## TaW2MoN4 (space group P-3m1)
DFT-r2SCAN results
a-axis length: 2.859 angstrom
lattice parameter c: 11.59 angstrom
mass density: 14.18 g cm⁻³
average distance from each atom to its closest neighbor: 2.187 angstrom
min. N–1NN distance: 2.171 angstrom
first-shell N bond distance (max.): 2.216 angstrom

## SnGeSi14 (space group P-42m)
GFN1-xTB (tight binding) results
elastic stiffness c44: 52.05 GPa

## rhombohedral Li₃Hf₂Ir₃B (space group No. 160)
TPSS results
density of electronic states g(E) within roughly 0.2 eV on either side of the Fermi level: 0.644 states/eV per atom

## K2TaNbS6 (space group Fm-3m)
DFT-PBEsol results
remark: doubtful: it includes the strain energy of another functional's geometry
E_form: -1.0 eV atom⁻¹

## monoclinic Mg₂ZnO₃ (space group No. 12)
DFT-PBEsol results
calculated band gap: 2.7 eV

## tetragonal SnTiO₄ (space group No. 141)
r2SCAN0 results
calculated band gap: 5.6 eV

## gallium selenide, free-standing 2D crystal
HSE06@PBE results
VBM depth below vacuum: 6.3 eV

## hexagonal Eu₂Nd₃Hg₃ (space group No. 193)
PBE+U results
E_form: -0.3 eV atom⁻¹

## cubic GdPtHgCd (space group No. 216)
DFT-PBEsol results
density of electronic states g(E) within roughly 0.2 eV on either side of the Fermi level: 0.599 states/eV per atom
average Fermi velocity: 6.630 10⁵ m/s
spin polarisation in the vicinity of the Fermi level: -1.66 %
maximum atom-resolved spin moment: 6.977 Bohr magnetons

## rhombohedral antimony
DFT-PBE results
V/N: 32 Å³/atom
experimental value: volume = 29.99 Å³/atom (78 K, diffraction)

## orthorhombic CoFeNi₂ (space group No. 47)
MEAM (force field) results
remark: not the ground state
Debye characteristic temperature from elastic data: 474.1 K

## monoclinic MgZnCl₄ (space group No. 12), +1.6% biaxial strain parallel to (100)
DFT (LDA) results
calculated Eg^dir: 4.010 eV

## monoclinic CoAgCu₂ (space group No. 10)
EAM (force field) results
remark: without LO-TO splitting
highest-frequency Γ mode without LO–TO splitting: 255 cm-1

## hexagonal WMoS₂Se₂ (space group No. 187), +0.5% biaxial strain parallel to (0001)
HSE06@PBE results
calculated band gap: 1.1 eV
experimental value: WMoS2Se2 (alloy, P63/mmc): optical gap = 1.74 eV (nanostructure, UV-Vis absorbance)

## orthorhombic CoPt₂Ni (space group No. 65), +2% (010) biaxial strain, out-of-plane dimension fixed
DFT-PBEsol results
density of electronic states g(E) within roughly 0.2 eV on either side of the Fermi level: 1.264 states/eV per atom
average Fermi velocity: 2.928 10⁵ m/s
spin polarisation in the vicinity of the Fermi level: -65.36 %
maximum atom-resolved spin moment: 2.042 Bohr magnetons
strain energy per atom: 15.81 meV per atom
mean biaxial stress (tension positive): 10.32 GPa

## trigonal Ta₂NbCrN₄ (space group No. 156)
DFT-PBEsol results
remark: doubtful
density of electronic states g(E) within roughly 0.2 eV on either side of the Fermi level: 0.546 states/eV per atom

## monoclinic HfZrSi₃ (space group No. 9), -3.6% biaxial strain parallel to (001)
PET-OMat-S (machine-learned potential) results
V/N: 16 Å³/atom

## Pd6AlBi (space group P4/mmm), -1.5% uniaxial strain along [001]
DFT-PBEsol results
calculated band gap: 0.0 eV

## brookite titanium dioxide (space group No. 61), [010] axis strained uniaxially by +3%
rigid-ion Morse (force field) results
strain energy per atom: 7.599 meV per atom
σ_uniaxial (tensile > 0): 7.615 GPa

## tetragonal YPbPS (space group No. 123), +2.4% biaxial strain parallel to (001)
DFT-PBE results
calculated band gap: 0.0 eV

## GeAsSe, free-standing 2D crystal, uniaxial strain of +1% in the sheet plane, transverse to the shortest primitive vector
DFT-PBE results
lateral strain ε_lat (in-plane): -0.587 %

## rhombohedral copper(I) oxide (space group No. 166)
DFT-PBEsol results
remark: without LO-TO splitting
highest-frequency Γ mode without LO–TO splitting: 679 cm-1
experimental value: Cu2O (cuprite, Pn-3m): highest zone-centre phonon = 605 cm⁻¹ (single crystal, infrared reflectance with Kramers-Kronig transformation)

## cubic Ba2BiTaO6 (space group Fm-3m), +1.5% uniaxial strain along [001], other dimensions held
DFT-PBE results
average distance from each atom to its closest neighbor: 2.254 angstrom
min. Bi–1NN distance: 2.335 angstrom
first-shell Bi bond distance (max.): 2.380 angstrom

## wurtzite GaSb (space group P63mc), -1.5% uniaxial strain along [0001]
DFT-PBEsol results
V/N: 28 Å³/atom